Computed values

Task: estimate the r²SCAN+SOC result for HfZrNbN₃ [P6̄m2, hexagonal].
Answer: volume per atom 11 Å³ per atom

Q: What does PBEsol give for Ga2Te3 [I41md] (+0.75% biaxial strain in the (001) plane)?
A: The energy relative to the unstrained structure is 0.687 meV/atom and the mean biaxial stress (tension positive) is 0.419 GPa.

Task: estimate the r²SCAN+rVV10 result for Ta2V3Co [R-3m].
Answer: formation energy per atom -0.2 eV atom⁻¹

Task: estimate the SCAN result for AlVO₄ [F4̄3m, cubic].
Answer: effective mass of electrons 3.44 mₑ

Q: What does HSE06 give for B19 TiNi [Pmma, orthorhombic]?
A: The wavenumber of the lowest-lying optical phonon at the Brillouin zone centre (negative if imaginary) is 108.8 cm^-1.

Task: estimate the sX-LDA result for B₃P₂Sb [P3m1, trigonal] (+1.5% biaxial strain in the (0001) plane, other dimensions held).
Answer: computed E_g 0.6 eV

Q: What does r2SCAN give for CeAgGe [P6₃mc, hexagonal]?
A: The magnetic moment is 0.3 Bohr magnetons per atom.

Q: What does HSE06 give for CdMn₂ZrO₆ [R3, rhombohedral]?
A: The wavenumber of the lowest-lying optical phonon at the Brillouin zone centre (negative if imaginary) is 123.2 cm^-1.

Task: estimate the SevenNet-0 (machine-learned potential) result for CoSi₂Al₆ [P6̄2m, hexagonal].
Answer: K_0 82 GPa

Q: What does HSE06 give for L11 PtCu?
A: The formation energy per atom is -0.2 eV atom⁻¹.

Q: What does rigid-ion Morse (force field) give for Ba₂GeO₄ [I4/mmm, tetragonal] (+2% uniaxial strain along [001])?
A: The wavenumber of the lowest-lying optical phonon at the Brillouin zone centre (negative if imaginary) is 101.1 cm^-1.

Q: What does r²SCAN+D3(BJ) give for β-TeO₃ (+1.6% uniaxial strain along [0001])?
A: The computed minimum direct band gap is 1.918 eV.

Task: estimate the r2SCAN result for Ag₅Si [P6̄2m, hexagonal].
Answer: wavenumber of the lowest-lying optical phonon at the Brillouin zone centre (negative if imaginary) 69.33 cm^-1

Task: estimate the PBEsol result for VPd₇ [I4/mmm, tetragonal] (-1% uniaxial strain along [110]).
Answer: wavenumber of the lowest-lying optical phonon at the Brillouin zone centre (negative if imaginary) 110.2 cm^-1

Task: estimate the PBEsol result for In₂SnBi₂ [C2/m, monoclinic] (+1% biaxial strain in the (100) plane, other dimensions held) (remark: doubtful).
Answer: DOS near E_F (about ±0.2 eV) 0.462 states/eV per atom

Q: What does PBEsol give for NaLi2BiI6 [R3] (+3% biaxial strain in the (0001) plane)?
A: The static relative permittivity is 14.

Task: estimate the PET-OMat-S (machine-learned potential) result for Mg₃Zn₃Se₄Te₂ [P3m1, trigonal].
Answer: formation energy per atom -0.9 eV atom⁻¹

Q: What does PBEsol give for LaRu₂SiAs [I4mm, tetragonal]?
A: The bulk resistivity at room temperature is 21 μΩ-cm.

Task: estimate the r2SCAN result for GaAl2PSb2 [P3m1] (+3.6% biaxial strain in the (0001) plane).
Answer: computed E_g 0.0 eV

Task: estimate the PBEsol result for LaGaOSe₂ [Aem2, orthorhombic].
Answer: volume per atom 21 Å³ per atom

Q: What does PBEsol give for SrCaWMoO8 [I-4]?
A: The Hill shear modulus is 33.61 GPa, the E_Hill is 87.86 GPa, the C11 is 131.0 GPa, the C12 is 62.39 GPa and the C13 is 46.88 GPa.

Task: estimate the PET-OMAD-S (machine-learned potential) result for Al₂CO [P4̄m2, tetragonal] (remark: without LO-TO splitting).
Answer: ω_max(Γ) 785 cm^-1

Q: What does r2SCAN give for CsRbAuF6 [Cm] (+3% biaxial strain in the (010) plane, other dimensions held) (remark: without LO-TO splitting)?
A: The ω_max(Γ) is 571 cm^-1.

Q: What does HSE06 give for YZn₂AlSi [Imm2, orthorhombic]?
A: The formation energy per atom is -0.4 eV atom⁻¹.

Task: estimate the MACE-MPA-0 (machine-learned potential) result for CsAuZnTe2 [Cmme].
Answer: Hill shear modulus 6.75 GPa, E_Hill 17.74 GPa, Poisson's ratio ν_H in the Hill approximation 0.314, longitudinal wave speed c_L in a polycrystal 2.067 km/s, aggregate shear-wave velocity V_S 1.076 km/s and Debye temperature Θ_D from the average sound velocity 107.5 K

Q: What does LDA give for L10 MnPd [P4/mmm, tetragonal]?
A: The computed E_g is 0.0 eV.

Q: What does HSE06 give for Na2TlInBr4 [P2/m]?
A: The computed E_g is 3.2 eV.

Task: estimate the HSE06 result for NbIrTiAl [F4̄3m, cubic] (on the lattice of NbIrCuAl).
Answer: computed E_g 0.0 eV

Task: estimate the PBEsol result for Sn₃Ge₅ [P4̄3m, cubic].
Answer: volume per atom 27 Å³ per atom

Task: estimate the PBEsol result for wolframite-type NiMoO4 [P2/c] (-1.2% uniaxial strain along [100]) (remark: not the ground state).
Answer: largest single-site spin moment (m_max) 1.472 μ_B, energy relative to the unstrained structure 0.702 meV/atom and uniaxial stress σ (positive in tension) -1.813 GPa
In the lab, unstrained NiMoO4 (C2/m) shows an ordered moment of 1.45 μB (for Ni, 1.5 K, neutron powder diffraction).

Q: What does r2SCAN give for Na6Ga2As3P [Cm]?
A: The Ga-site bond length averaged over the 4 nearest neighbours is 2.504 Å.

Q: What does SevenNet-l3i5 (machine-learned potential) give for LaYS₂ [R3̄m, rhombohedral]?
A: The wavenumber of the lowest-lying optical phonon at the Brillouin zone centre (negative if imaginary) is 101.0 cm^-1.